First-principles data

1. C15 CaPd2 (space group Fd-3m), on the lattice of EuPd2: WC+U electronic DOS in a window of about ±0.2 eV centered on the Fermi energy 0.563 states/eV per atom
2. In$_2$AgCuCl$_8$ (space group #81): DFT (PBEsol) theoretical smallest direct gap 1.275 eV
3. Cs$_4$CdPb$_3$Br$_{12}$ (space group #229), +2.4% biaxial strain in the (001) plane: PET-OMat-S+D3(BJ) (machine-learned potential) volume 41 A^3/atom
4. Pt$_3$Ir$_5$Si$_8$ (space group #8): PET-OMat-S (machine-learned potential) volume 15 A^3/atom
5. HfSiC$_2$ (space group #156): DFT (PBE) harmonic mean of the directional hole effective masses 0.816 m₀
6. GaAl$_2$BN$_4$ (space group #25): rev-vdW-DF2 ΔE$_f$ -0.6 eV/atom
7. CuAl (space group P3m1): DFT (PBE) theoretical band-gap energy 0.0 eV [measured: CuAl (body-centered orthorhombic): band gap 0 eV (metallic, no gap)]
8. In$_2$SeS, 2D sheet: rSCAN (remark: doubtful) electron affinity χ 4.5 eV
9. Cu (space group Fm-3m): DFT-LDA electronic DOS in a window of about ±0.2 eV centered on the Fermi energy 0.298 states/eV per atom, Fermi velocity averaged over the Fermi surface 10.95 10⁵ m/s, arithmetic mean of the Voigt and Reuss shear moduli 61.70 GPa, Hill Young's modulus E$_H$ 166.1 GPa, VRH Poisson's ratio 0.346, longitudinal sound speed in the polycrystalline material 5.250 km/s [measured: shear modulus 48 GPa (polycrystal, 293 K), Young's modulus 125 GPa (fcc, 298 K), Poisson's ratio 0.34 (isotropic), longitudinal speed of sound 5.01 km/s (approximate)]
10. Sc$_2$ZrSiO$_7$ (space group #8): SevenNet-l3i5 (machine-learned potential) ΔE$_f$ -3.2 eV/atom
11. HfS$_2$ (hafnium disulfide) (space group #164), on the lattice of HfSe2: HSE06 hybrid DFT theoretical band-gap energy 2.1 eV [measured: unstrained HfS2 (1T layered, P-3m1): band gap 2.0 eV]
12. NaLaZr2O6 (space group P4/mmm): PBEsol+U (remark: doubtful) harmonic mean of the directional hole effective masses 1.642 m₀
13. rhombohedral double perovskite Ba$_2$BiTaO$_6$, +2% biaxial strain in the (0001) plane: PET-MAD-S 1.6 (machine-learned potential) strain energy E$_s$ 8.842 meV per atom, average of the two in-plane principal stresses (tension taken as positive) 4.491 GPa
14. TiAl (titanium aluminide) (space group #166): SCAN ΔE$_f$ -0.2 eV/atom [measured: TiAl (P4/mmm): formation enthalpy -75.32 kJ/mol]
15. W$_2$Mo$_2$S$_7$Se (space group #156), at 1.5 GPa: r²SCAN+D3(BJ) volume 18 A^3/atom
16. zinc-blende GaAs (space group F-43m): GW (G0W0 from PBE) theoretical band-gap energy 1.0 eV [measured: band gap 1.43 eV (sphalerite, at Γ)]
17. GaAlAs$_2$ (space group #156): DFT (PBEsol) theoretical smallest direct gap 0.804 eV
18. TaSbO$_5$ (space group #107): DFT (PBE) conduction-band effective mass 0.96 m₀
19. Nb8N5 (space group Cmmm): optB86b-vdW (remark: doubtful: it includes the strain energy of another functional's geometry) ΔE$_f$ -1.1 eV/atom
20. FeTaO4 (space group F222), -1.6% uniaxial strain along [100]: DFT (PBEsol) distance from Fe to its farthest first-shell neighbor 2.118 Å, avg. transverse strain ε$_T$ 0.625 %
21. RbGeBrI$_2$ (space group #8), +1.2% uniaxial strain along [001]: PET-OMat-S (machine-learned potential) (remark: without LO-TO splitting) highest phonon wavenumber at q = 0 (without LO–TO splitting) 184 cm-1
22. Pr2O3 (space group P-3m1), +0.5% uniaxial strain along [0001]: DFT (PBEsol) net magnetization 0.8 μ_B/atom
23. GeSnO3 (space group Amm2): LAK conduction-band effective mass 0.35 m₀
24. cubic cesium tin bromide, +0.5% biaxial strain in the (110) plane: DFT-LDA (remark: doubtful: the gap is so narrow that the bands may be inverted) harmonic mean of the directional hole effective masses 0.029 m₀